Computed values

When Sr3Cu2Sc2O5S2 [I4/mmm] is calculated with RPBE, the unit cell dimension a is 4.128 Å and the unit cell dimension c is 26.652 Å. Measurements on Sr3Cu2Sc2O5S2 (I4/mmm) find a = 4.076, c = 25.985 Å (diffraction). When PdK2Se10 [Pbam] is calculated with revPBE (remark: it relaxed far from the starting structure), the unit cell dimension a is 10.032 Å, the unit-cell parameter b is 18.420 Å and the unit cell dimension c is 11.644 Å. We ran r2SCANh on B11 AgZr [P4/nmm] and found that its unit cell dimension a is 3.480 Å and its unit cell dimension c is 6.598 Å. When it is measured, a = 3.47 Å (TiCu type (B11)). When BaNd2Ti3O10 [P21/m] is calculated with revPBE+D3, the unit cell dimension a is 7.727 Å, the unit-cell parameter b is 7.622 Å, the unit cell dimension c is 14.346 Å and the unit cell parameter beta is 97.66 degrees. We ran GGA-PBEsol on antifluorite lithium oxide and found that its unit cell dimension a is 4.583 Å. In the lab, it shows a = 4.62 Å (diffraction). We ran PBE+D3 on B1 lead(II) sulfide and found that its unit cell dimension a is 5.933 Å. Experimentally, PbS (Fm-3m) has a = 5.936 Å (cubic, 299 K). When cotunnite-type barium bromide is calculated with r²SCAN, the unit cell dimension a is 8.319 Å, the unit-cell parameter b is 4.991 Å and the unit cell dimension c is 9.986 Å. Measurements on it find a = 8.276, b = 4.956, c = 9.919 Å (quoted from Brackett et al., on the paper's own axes). When defect chalcopyrite mercury gallium selenide [I-4] is calculated with HSE, the unit cell dimension a is 5.810 Å and the unit cell dimension c is 10.911 Å. When it is measured, a = 5.715, c = 10.78 Å (defect chalcopyrite, 298 K).